{"compound": "Sn2GeSi", "space_group": "P3m1, No. 156", "system": "+2% uniaxial strain along [0001]", "method": "DFT-LDA", "mean atomic volume [Å3/atom]": 28}
{"compound": "indium gallium zinc oxide InGaZnO4", "space_group": "R3m, No. 160", "system": "+0.8% uniaxial strain along [11-20]", "method": "PET-MAD-S 1.6+D3(BJ) (machine-learned potential)", "mean atomic volume [Å3/atom]": 12}
{"compound": "Fe2Ni", "space_group": "I4/mmm", "system": "-1.6% biaxial strain in the (001) plane", "method": "MACE-MPA-0 (machine-learned potential)", "mean atomic volume [Å3/atom]": 11}
{"compound": "tantalum niobium sulfide Ta3NbS8", "space_group": "Imm2, No. 44", "method": "DFT-LDA", "mean atomic volume [Å3/atom]": 18}
{"compound": "Cs2Pb2Br3I3", "space_group": "Cmmm, No. 65", "method": "DFT (PBEsol)", "mean atomic volume [Å3/atom]": 45}
{"compound": "Ni8CN", "space_group": "P4/mmm", "system": "spins alternating (100) planes", "method": "DFT (PBE)", "mean atomic volume [Å3/atom]": 10}
{"compound": "HgMg3S3Te", "space_group": "Cm, No. 8", "method": "PBE+D3", "mean atomic volume [Å3/atom]": 26}
{"compound": "Mg2TiGeO6", "space_group": "R3, No. 146", "method": "MACE-MPA-0 (machine-learned potential)", "mean atomic volume [Å3/atom]": 10}
{"compound": "matlockite-type SrFBr", "space_group": "P4/nmm", "method": "DFT-LDA", "mean atomic volume [Å3/atom]": 20}
{"compound": "tin lead germanide SnPb2Ge3", "space_group": "I-4m2, No. 119", "system": "+3% uniaxial strain along [100]", "method": "PET-MAD-S 1.6 (machine-learned potential)", "mean atomic volume [Å3/atom]": 32}
{"compound": "Ca3SiSe", "space_group": "Imma, No. 74", "system": "-2% biaxial strain in the (001) plane", "method": "r2SCAN meta-GGA", "mean atomic volume [Å3/atom]": 30}
{"compound": "FeZn2Al3", "space_group": "R-3c", "method": "DFT (PBE)", "mean atomic volume [Å3/atom]": 14}
{"compound": "β-LaSc3B4O12", "space_group": "R32, No. 155", "system": "-2% uniaxial strain along [1-100]", "measured": "unstrained LaSc3B4O12 (Cc): volume = 11.10 Å³/atom (diffraction)", "method": "DFT (PBEsol)", "mean atomic volume [Å3/atom]": 11}
{"compound": "BP", "space_group": "P63/mmc, No. 194", "measured": "BP (F-43m): volume = 11.77 Å³/atom (diffraction)", "method": "DFT-LDA", "mean atomic volume [Å3/atom]": 16}
{"compound": "TiZr3O8", "space_group": "I4/mmm", "method": "PET-MAD-S 1.6+D3(BJ) (machine-learned potential)", "mean atomic volume [Å3/atom]": 10}
{"compound": "niobium molybdenum nitride NbMoN2", "space_group": "P-6m2, No. 187", "system": "at 10 GPa", "method": "DFT (PBEsol)", "mean atomic volume [Å3/atom]": 10}